Simulation summary

Experiment gives Si3N4 (P63/m) at ambient pressure a volume of 10.39 Å³/atom (150 K, diffraction). At the WC level, willemite-II trisilicon tetranitride (I-43d) (pressurized to 12 GPa) shows a cell volume per atom of 9.3 A^3/atom.

According to DFT (PBE), Mo2Nb (P-3m1) ([1-100]–[0001] shear strain: +3%) has a minimum optical phonon frequency ω_min at the Γ point (imaginary modes negative) of 195.3 1/cm.

At the DFT (PBEsol) level, an atomically thin sheet of MoSSe (remark: doubtful) shows a conduction band minimum below the vacuum level of 4.32 eV.

At the r2SCAN meta-GGA level, LiAgSb2O6 (R32) shows a computed electronic band gap of 0.26 eV.

At the HSE06@PBE level, ZrCs2Br3I3 (R3m) (+2% biaxial strain parallel to (0001)) shows a computed electronic band gap of 3.35 eV.

Experiment gives unstrained BeSe (F-43m) a band gap of 4.2 eV. At the GW (G0W0@LDA) level, zinc-blende BeSe (F-43m) (-3.6% uniaxial strain along [111]) shows a computed electronic band gap of 3.22 eV.

In the lab, unstrained SnPt (P63/mmc) shows a volume of 19.78 Å³/atom (diffraction). At the MACE-MPA-0 (machine-learned potential) level, NiAs-type SnPt (P6_3/mmc) (uniaxial strain ∥ [1-100]: +1%) shows a cell volume per atom of 21.0 A^3/atom.

According to optB88-vdW, WTaS2Se2 (P-6m2) has a DOS within ~0.2 eV of EF of 0.437 states/eV per atom.

According to DFT (PBEsol), AlGaInN3 (P3m1) (remark: doubtful) has a relative permittivity εr (electronic contribution, averaged over directions) of 6.492.

At the DFT (PBEsol) level, LiAu3 (Pm-3m) shows a computed electronic band gap of 0.00 eV.

At the GFN1-xTB (tight binding) level, SnSi2Ge3 (P3m1) shows a c44 of 26.30 GPa, a Poisson's ratio (Hill) of 0.308, an empirically estimated Vickers hardness of 4.600 GPa, a polycrystalline longitudinal sound velocity of 4.986 km/s, a speed of sound (shear waves, polycrystal) of 2.625 km/s and an elastic Debye temperature θD of 300.5 K.

At the MACE-MPA-0 (machine-learned potential) level, Hf5CO4 (R-3m) shows a formation energy per atom of -2.18 eV/atom.

According to PET-MAD-S 1.6 (machine-learned potential), Ta3CaPb2O9 (P4/mmm) (+0.5% biaxial strain parallel to (001)) has a total energy per atom referenced to zero strain of 0.819 meV atom⁻¹ and a half-trace of the in-plane stress tensor (compression negative) of 1.973 GPa.

According to MACE-MPA-0+D3(BJ) (machine-learned potential), TaSbO5 (Amm2) has a minimum optical phonon frequency ω_min at the Γ point (imaginary modes negative) of 40.50 1/cm.

According to DFT (PBE), GeSi5C6 (P3m1) (lattice parameters set to SnSi5C6 values) has a mean nearest-neighbour distance of 1.941 angstrom and an average distance from the Ge site to its 4 nearest neighbors of 1.993 angstrom.

According to DFT (PBEsol), ZnNiMg (Imma) (pressurized to 9 GPa) has a computed electronic band gap of 0.00 eV.

At the r2SCAN meta-GGA level, GaInO3 (P6_3/mmc) (-0.8% biaxial strain parallel to (0001)) shows an electron band mass of 0.23 m0.

According to DFT (PBEsol), ordered Mo0.5W0.5N (P-6m2) (+1% biaxial strain parallel to (0001)) has a DOS within ~0.2 eV of EF of 0.527 states/eV per atom, a total energy per atom referenced to zero strain of 4.197 meV atom⁻¹ and a half-trace of the in-plane stress tensor (compression negative) of 6.786 GPa.

According to PET-OMAD-S (machine-learned potential), ordered Si0.5Ge0.5 (Pmma) (-2% biaxial strain parallel to (100)) has a minimum optical phonon frequency ω_min at the Γ point (imaginary modes negative) of 86.97 1/cm.

According to PBE+D3(BJ), ordered InSe0.75S0.25 (P3m1) has a minimum optical phonon frequency ω_min at the Γ point (imaginary modes negative) of 20.64 1/cm.

At the GFN1-xTB (tight binding) level, Pb4SnTe5 (C2/m) (-0.5% biaxial strain in the (100) plane) shows a cell volume per atom of 28.9 A^3/atom.

At the r2SCAN meta-GGA level, Th3B2C3 (P2/m) (uniaxial strain ∥ [001]: -2%) shows a longest Th bond length in the first coordination shell of 3.035 angstrom and an average strain perpendicular to the loading direction of 0.394 %.

At the DFT (PBEsol) level, PtRuCo6C2 (P4/mmm) shows a density ρ of 10.78 g/cm3, a mean nearest-neighbour distance of 2.009 angstrom, an a of 3.723 angstrom, a unit-cell edge length c of 7.487 angstrom and an average distance from the Co site to its 2 nearest neighbors of 1.868 angstrom.

At the WC level, Ba2ZrHfO6 (P4/mmm) (remark: doubtful) shows a hole conductivity effective mass (directional harmonic mean) of 1.171 m0.